First-principles data

r²SCAN predicts that LiYTiO4 (space group Pbcm) has a total magnetic moment per atom of 0.00 Bohr magnetons per atom.

HSEsol gives hexagonal KHgAs (space group P6₃/mmc, hexagonal) a calculated E_gap of 0.00 eV. When it is measured, the band gap is 0.14 eV (single crystal, thermal activation fit of resistivity).

PBEsol, harmonic predicts that hexagonal Zr₉Be₈Si₄Te₃ (space group P6̄2m, hexagonal) has a PBEsol frequency of the lowest zone-center optical mode (imaginary given as negative) of 115 cm⁻¹, a PBEsol maximum zone-center phonon frequency without the nonanalytic term of 701 cm⁻¹, a lowest phonon frequency at cell-doubling q-points (PBEsol, negative if imaginary) of 66 cm⁻¹, a largest imaginary phonon frequency from PBEsol (shown as negative, 0 if none) of 0 cm⁻¹, a maximum phonon frequency (PBEsol) of 701 cm⁻¹ and a PBEsol mean phonon frequency ⟨ω⟩ of 310 cm⁻¹.

r²SCAN gives monoclinic BaLaCuGaO₅ (space group Cc, monoclinic) a maximum local moment m_max of 0.51 μ_B, a spontaneous magnetization of 0.00 T and an energy by which FM order is favored over the best competing order of -87 meV per magnetic atom.

r²SCAN gives tetragonal NaAu₂TaSe₄ (space group P4̄2m, tetragonal) a volumetric mass density of 5.76 g/cc and a cohesive energy (E_coh) of 3.87 eV/atom.

HSE06 predicts that tetragonal NaBa₄CuO₄(CO₃)₂ (space group I4̄2m, tetragonal) has a total magnetic moment per atom of 0.00 Bohr magnetons per atom.

r2SCAN+U gives trigonal SrFe₂O₆ (space group P3̄1m, trigonal) a formation energy from the elements of -1.62 eV/atom.

r²SCAN predicts that tetragonal Pb₂W₅O₁₅ (space group P4/mbm, tetragonal) (remark: the magnetic order is undecided) has a total magnetic moment per atom of 0.02 Bohr magnetons per atom.

r²SCAN predicts that rhombohedral SrBiFe₂O₆ (space group R3̄, rhombohedral) has a total magnetic moment per atom of 0.40 Bohr magnetons per atom.

r2SCAN+rVV10 predicts that LiZnInN2 (space group P-4m2) has a mean atomic volume of 11.9 Å³/atom.

r²SCAN gives orthorhombic IrOsO₄ (space group Pmmm, orthorhombic) a volumetric mass density of 11.62 g/cc, a formation energy ΔEcp relative to the most competing phases of 20 meV atom⁻¹, a cohesive energy (E_coh) of 5.45 eV/atom and an electronic DOS g(EF) of 0.39 per eV per atom.

r²SCAN gives cubic Li₃BeH₅ (space group Fm3̄m, cubic) a formation energy from the elements of -0.34 eV/atom.